Measurements on SrIn2As2 (P63/mmc) find a = 4.222, c = 18.11 Å (hexagonal EuIn2P2 type, single crystal, 200 K, single-crystal X-ray diffraction). At the GGA-PBE level, SrIn2As2 in P63/mmc shows a lattice constant a of 4.301 Å and a lattice constant c of 18.320 Å.
In the lab, Nb3Al (Pm-3n) shows a = 5.187 Å (experimental column of Table I). According to GGA-PBE, Cr3Si-type Nb3Al has a lattice constant a of 5.197 Å.
In experiments on Be3Al2Si6O18 (P6/mcc), a = 9.21, c = 9.17 Å (beryl, emerald variety). According to r2SCAN+D3, Be3Al2Si6O18 in P6/mcc has a lattice constant a of 9.200 Å and a lattice constant c of 9.193 Å.
In experiments on LaS (Fm-3m), a = 5.84 Å (rock-salt). At the r2SCAN+D4 level, rock-salt LaS in Fm-3m shows a lattice constant a of 5.870 Å.
According to B3LYP, triclinic Pb2V2O5(SeO3)2 in P-1 has a lattice constant a of 7.039 Å, a lattice constant b of 7.328 Å, a lattice constant c of 10.175 Å, a cell angle α of 97.83 degrees, a cell angle β of 93.51 degrees and a cell angle γ of 95.70 degrees.
Measurements on ZrO2 (Fm-3m) find a = 5.14 Å (cubic fluorite). According to r2SCAN+rVV10, cubic ZrO2 has a lattice constant a of 5.079 Å.
As measured, Na3SbS4 (P-421c) has a = 7.165, c = 7.29 Å (diffraction). According to HSE06+D3, tetragonal Na3SbS4 has a lattice constant a of 6.946 Å and a lattice constant c of 7.077 Å.
According to r2SCAN+rVV10, LuNiSi3 in Cmmm has a lattice constant a of 3.869 Å, a lattice constant b of 20.718 Å and a lattice constant c of 3.870 Å.